First-principles data

Within GGA-PBEsol, KYSe2 (R3m) is found to have a formation energy from the elements of -1.75 eV per atom.
SrNi2Si2N (I4/mmm) (+1% uniaxial strain along [100]) was studied in HSE, where its minimum optical phonon frequency ω_min at the Γ point (imaginary modes negative) equals 137.9 cm-1.
As measured, ZnSiP2 (I-42d) has a highest zone-centre phonon of 494 cm⁻¹ (optical phonon spectroscopy). zinc silicon phosphide (Pna2_1) was studied in r²SCAN (remark: without LO-TO splitting), where its highest optical phonon frequency at Γ equals 501 cm-1.
Within PET-OMAD-S (machine-learned potential), SnPbGe7Si (Cm) is found to have a formation energy from the elements of 0.10 eV per atom.
Fe4AlGaB4 (C2/m) was studied in SevenNet-l3i5 (machine-learned potential), where its formation energy from the elements equals -0.37 eV per atom.
Within HSE, Pb3SeTe2 (P-3m1) is found to have a lattice parameter along the a axis of 7.838 Å, a b lattice parameter of 4.525 Å, a unit-cell parameter c of 11.09 Å, a ρ of 8.073 g cm⁻³, a mean NN distance of 3.178 Å and a Se–neighbour distance averaged over the 6 closest atoms of 3.114 Å.
Within GGA-PBEsol, LaFCl2 (C2/c) is found to have a formation energy from the elements of -3.04 eV per atom.
Within revTPSS, GaAl3Sb3As (Pmm2) (+1.5% biaxial strain in the (100) plane) is found to have an E(ε) − E(0) of 4.506 meV per atom and an average of the two in-plane principal stresses (tension taken as positive) of 1.736 GPa.
SrRuIrS6 (P312) was studied in SevenNet-l3i5 (machine-learned potential), where its bulk elastic modulus equals 95 GPa.
Within PET-OMAD-S (machine-learned potential), ZnBeSi2As4 (I-42m) (remark: without LO-TO splitting) is found to have a highest optical phonon frequency at Γ of 536 cm-1.
Within AM05, TiWAl (I4mm) is found to have a density of electronic states g(E) within roughly 0.2 eV on either side of the Fermi level of 1.037 states/eV per atom and a mean magnitude of the group velocity on the Fermi surface of 2.335 10⁵ m/s.
Within r²SCAN, sodium iodate (R3c) is found to have a static dielectric constant ε_0 of 7.2.
Within GGA-PBEsol, CsAsS2 (Cm) is found to have a ρ of 4.526 g cm⁻³, a mean NN distance of 2.785 Å, a lattice parameter along the a axis of 6.635 Å, a b lattice parameter of 3.832 Å, a unit-cell parameter c of 8.154 Å and a β angle of the conventional unit cell of 105.7 °.
Ga4Se3STe2 (Cm) was studied in r²SCAN, where its static dielectric constant ε_0 equals 8.7.
AlLaS2 (Pmn2_1) was studied in mBJ (remark: doubtful), where its hole effective mass m_h* harmonically averaged over directions equals 0.683 mₑ.
Within LDA, SnGaAl5 (P4/mmm) (keeping the Mg5GaSn lattice) is found to have a density of electronic states g(E) within roughly 0.2 eV on either side of the Fermi level of 0.447 states/eV per atom.
GeMg4SeTe4 (I4/mmm) (at 4 GPa) was studied in GGA-PBEsol, where its average volume per atom equals 23.3 Å³/atom.
GaPt2LaGe (I4mm) was studied in r²SCAN, where its ρ equals 11.36 g cm⁻³, its mean NN distance equals 2.688 Å, its lattice parameter along the a axis equals 4.385 Å, its unit-cell parameter c equals 10.21 Å and its mean bond length between the Pt site and its 4 nearest neighbours equals 2.525 Å.
In experiments on unstrained Ge (Fd-3m), the volume is 22.64 Å³/atom (298 K, diffraction). 4H-germanium (biaxial ε_∥ = +1.2%, (11-20) plane) was studied in Tersoff (force field), where its average volume per atom equals 23.0 Å³/atom.
Within MACE-MPA-0 (machine-learned potential), In2Rh3Ti (P4/mmm) is found to have an average volume per atom of 16.4 Å³/atom.
Within r²SCAN, Ga5N4P (Imm2) is found to have a ρ of 5.633 g cm⁻³, a mean NN distance of 1.989 Å, a lattice parameter along the a axis of 3.311 Å, a b lattice parameter of 16.68 Å, a unit-cell parameter c of 4.649 Å and an average distance from the Ga site to its first coordination shell of 2.008 Å.
SnGa2ZnN4 (Pmm2) was studied in mBJ (remark: doubtful), where its hole effective mass m_h* harmonically averaged over directions equals 0.952 mₑ.
Within vdW-DF, NaK2Br3 (Immm) is found to have a bulk elastic modulus of 18 GPa.
Zn2Ca2SiAs (P-6m2) was studied in GGA-PBEsol, where its minimum optical phonon frequency ω_min at the Γ point (imaginary modes negative) equals -44.51 cm-1.
Within LDA, Pb2ClF5 (I4mm) is found to have a formation energy from the elements of -2.07 eV per atom.
Within r²SCAN, Co2Ni3Ag (P4/mmm) (+1.5% biaxial strain in the (001) plane) is found to have a lattice parameter along the a axis of 2.610 Å, a unit-cell parameter c of 10.46 Å, a ρ of 9.358 g cm⁻³, a mean NN distance of 2.457 Å, a shortest center-to-vertex distance in the Ni coordination polyhedron of 2.413 Å and a longest Ni bond length in the first coordination shell of 2.739 Å.
stannite Cu2HgGeS4 (I-42m) (-1.5% uniaxial strain along [110]) was studied in GGA-PBEsol, where its E(ε) − E(0) equals 1.184 meV per atom and its uniaxial stress (tension positive) equals -1.299 GPa.
Within HSE, ZnIn (Fd-3m) (remark: doubtful) is found to have a mean magnitude of the group velocity on the Fermi surface of 14.97 10⁵ m/s.
InAl5Sb6 (R3) was studied in r²SCAN, where its ρ equals 4.463 g cm⁻³, its mean NN distance equals 2.686 Å, its lattice parameter along the a axis equals 7.620 Å, its unit-cell parameter c equals 21.76 Å and its mean bond length between the Sb site and its 4 nearest neighbours equals 2.704 Å.
Within r²SCAN, InCu4Ca (F-43m) is found to have a Poisson's ratio (Hill) of 0.312, an isotropic aggregate V_P of 4.558 km/s, a transverse wave speed c_T in a polycrystalline solid of 2.381 km/s and a Debye temperature derived from elastic moduli of 317.8 K.
Ga5AlMg2Ba2 (C222) was studied in MACE-MPA-0 (machine-learned potential), where its average volume per atom equals 24.4 Å³/atom.
Within GGA-PBEsol, SnNiNb (F-43m) (at 4.5 GPa) is found to have a density of electronic states g(E) within roughly 0.2 eV on either side of the Fermi level of 1.194 states/eV per atom and a mean magnitude of the group velocity on the Fermi surface of 2.362 10⁵ m/s.